Ca7NbSi4O17F (Pc): calculated and measured properties

Density. Calculations give 3.29 g/cm³ with r²SCAN. Experiment gives 3.3 g/cm³ (niocalite, calculated from X-ray cell).

Volume. Calculations give 13.08 Å³/atom with r²SCAN. In the lab it is 13.07 Å³/atom (diffraction).